Simulation summary

ThSiO4 (I41/amd)
functional: a fit to the RPA's screening (on r²SCAN's bands)
screening parameter μ: 1.40 Å⁻¹

CuGeAsSe (R3m, no. 160)
functional: HSE06
volume per atom: 21.9 Å^3/atom

TaNaN$_2$ (R-3m, no. 166)
functional: r2SCAN
volume per atom: 11.9 Å^3/atom

AlCr$_3$C$_2$ (P6$_3$/mmc, no. 194)
functional: r2SCAN
width of the photon-energy interval showing hyperbolic behaviour: 0.00 eV
C*$_{ab}$: 3
L* colour parameter: 73
CIELAB a*: 2
b* value: 2
minimum ħω_p over polarizations: 2.22 eV

chalcopyrite copper aluminum diselenide, temperature: 600, carriers: holes, doping: 19
functional: AMSET, without screening, in r²SCAN with spin-orbit coupling
μ$_h$ (AMSET, 600 K): 12 cm²/Vs
thermoelectric power from AMSET for 10¹⁹ holes/cm³ at 600 K: 469 μV K⁻¹
AMSET-calculated p-type power factor maximized over carrier concentration at 600 K: 16.0 μW/(cm K²)

ZnZr$_2$C (Cmcm, no. 63)
functional: r2SCAN
E$_{form}$: -0.69 eV per atom

CoMnP (Pnma, no. 62)
functional: r2SCAN
theoretical bandgap energy: 0.00 eV

Ba2W3O10 (C2/m)
functional: r2SCAN
magnetization M: 0.00 μB/atom

ZnOsSc$_2$(331) slab (Fm-3m, no. 225)
functional: r²SCAN+rVV10
workfunction: 3.67 eV

ScTi4N5 (Immm)
functional: r2SCAN
300 K resistivity of 8-nm-wide square nanowires from r2SCAN, corrected for spin-orbit interaction where applicable: 26.3 μΩ·cm
electron transport relaxation time τ$_{tr}$ at 300 K (Drude model, r2SCAN, incl. any SOC correction): 5.5 fs
Ziman resistivity ρ$_e$-ph at T = 77 K (r²SCAN plus SOC correction, if any): 1.96 μΩ·cm
Drude plasma frequency from r2SCAN, SOC-corrected where applicable: 6.08 eV
relative temperature coefficient of the electron-phonon resistivity, d(ln ρ)/dT, at 300 K: 0.434 % per K
ρ$_{max}$/ρ$_{min}$ over directions (r2SCAN, SOC-corrected where applicable): 1.34

Nd4InTe3 (I4/mmm)
functional: r2SCAN
width of the photon-energy interval showing hyperbolic behaviour: 0.00 eV
C*$_{ab}$: 9
L* colour parameter: 67
CIELAB a*: -2
b* value: 9
minimum ħω_p over polarizations: 2.77 eV

PdNi$_7$Si$_8$(20-1) slab (P-1, no. 2), spin-restricted
functional: r2SCAN
surface energy per unit area: 1.79 J/m^2

InCu$_8$(110) slab (I4/mmm, no. 139)
functional: r2SCAN
surface energy per unit area: 1.32 J/m^2

Al$_3$Ti$_4$(11-20) slab (P6/mmm, no. 191)
functional: r2SCAN
workfunction: 4.44 eV

CuYTe$_2$ (P3m1, no. 156), temperature: 600, bands: hse06, carriers: electrons, doping: 19
functional: derived from AMSET without the carriers' screening of phonons (r²SCAN's bands fitted to HSE06's, with spin-orbit coupling), and from the phonons' Boltzmann equation (r²SCAN+rVV10)
n-type zT_max at 600 K with κ$_{lat}$ extrapolated from 300 K: 0.779

CdCu$_2$SiTe$_2$Se$_2$ (Fmm2, no. 42), temperature: 600, bands: hse06, doping: 19
functional: Boltzmann transport at a constant relaxation time (r²SCAN's bands fitted to HSE06's, with spin-orbit coupling)
thermoelectric power from the band structure alone for 10¹⁹ holes/cm³ at 600 K: 364 μV K⁻¹
hole inertial (conductivity) effective mass at 600 K for p = 10¹⁹ cm⁻³: 0.59 m₀
p-type complexity factor N$_v$*K* at 600 K and p = 10¹⁹ cm⁻³: 1.7
(S²σ)_max for hole doping (CRTA, τ = 10 fs, T = 600 K): 39.9 μW/(cm K²)
doping-optimized p-type power factor along the most favorable axis at 600 K for a 10 fs scattering time: 91.9 μW/(cm K²)
thermoelectric power factor (PF) anisotropy ratio, best/worst axis, with hole doping optimised for the best axis (T = 600 K): 6.3

akimotoite (MgSiO3) (R-3)
functional: r2SCAN
high-frequency dielectric constant ε$_∞$ (r2SCAN): 3.00
observed: MgSiO3 (Pbca): electronic permittivity 2.69 (along b, 60 K, polarised infrared reflectance)

thortveitite-type thulium disilicate
functional: r²SCAN+rVV10
E$_{form}$: -3.60 eV per atom

Ag$_2$Sr$_3$Li$_5$ (P4/mbm, no. 127)
functional: r2SCAN
λ⟨ω²⟩ (r2SCAN, with any SOC correction): 86 meV²
Allen–Dynes logarithmic average frequency: 10.0 meV

Zn$_2$Cd$_2$SeS$_3$ (C2, no. 5)
functional: Boltzmann equation in r²SCAN+rVV10
r2SCAN BTE coherent share of κ$_{lat}$ at 300 K: 0.97 %
lattice thermal conductivity anisotropy ratio κ$_{max}$/κ$_{min}$ at 300 K (BTE, r2SCAN): 1.09
minimum over directions of the lattice thermal conductivity κ$_l$ at 300 K from r2SCAN Boltzmann transport: 7.49 W m⁻¹ K⁻¹
mean relative phonon linewidth at 300 K (BTE, r2SCAN): 1.33 %
average lattice thermal conductivity at 300 K from the Boltzmann transport equation with r2SCAN: 7.73 W m⁻¹ K⁻¹

Zr$_6$C$_5$ (C2/m, no. 12)
functional: anisotropic Eliashberg theory in r²SCAN
anisotropic Eliashberg T$_c$ (r2SCAN): 0.0 K

Zn$_3$HoCa$_2$ (P4/mmm, no. 123)
functional: r2SCAN
E$_{form}$: -0.29 eV per atom

TiY$_8$N$_6$ (R-3, no. 148), gap: HSE06, wavelength: 365, period: 100, width: 30, height: 150
functional: PBEsol, with independent particles
film refractive index at 365 nm: 2.32
Im(ñ) of the film at 365 nm: 1.04

chalcopyrite AgAlS2 (I-42d), (102) surface
functional: r²SCAN+rVV10
surface energy per unit area: 0.75 J/m^2

(010)-oriented HfSnTe4 surface (Cmc21)
functional: r²SCAN+rVV10
surface energy per unit area: 0.18 J/m^2

Ge2Te3 (C2/m), temperature: 300, grain: 20
functional: r²SCAN+rVV10
c-axis lattice thermal conductivity at 300 K from the Boltzmann transport equation with r2SCAN: 0.35 W m⁻¹ K⁻¹

CdInAsS (R3m), (11-20) surface
functional: r²SCAN+rVV10
E$_{vac}$ − E$_{VBM}$: 5.50 eV

CdCa$_3$Te$_4$ (P-43m, no. 215)
functional: r2SCAN
shear modulus: 5 GPa
E: 15 GPa

GaCdPS (R3m, no. 160)
functional: r²SCAN+rVV10
compression modulus: 75 GPa

V$_3$SnO$_9$ (P-1, no. 2), temperature: 300
functional: HSE06
4-phonon scattering normalised by total scattering for heat-transporting modes at 300 K (phonon Boltzmann equation, HSE06 hybrid DFT): 25.5 %
Λ at κ$_{cum}$/κ$_L$ = 0.5 (HSE06 phonon BTE, 300 K): 39.2 nm

Nb$_2$HfC$_3$ (P-3m1, no. 164)
functional: r2SCAN
shear modulus: 212 GPa
E: 511 GPa

chalcopyrite zinc silicon arsenide (I-42d, no. 122)
functional: Boltzmann equation in r²SCAN+rVV10
r2SCAN BTE coherent share of κ$_{lat}$ at 300 K: 0.71 %
lattice thermal conductivity anisotropy ratio κ$_{max}$/κ$_{min}$ at 300 K (BTE, r2SCAN): 1.12
minimum over directions of the lattice thermal conductivity κ$_l$ at 300 K from r2SCAN Boltzmann transport: 21.16 W m⁻¹ K⁻¹
mean relative phonon linewidth at 300 K (BTE, r2SCAN): 0.44 %
average lattice thermal conductivity at 300 K from the Boltzmann transport equation with r2SCAN: 22.85 W m⁻¹ K⁻¹
observed: thermal conductivity 14 W/(m K) (300 K)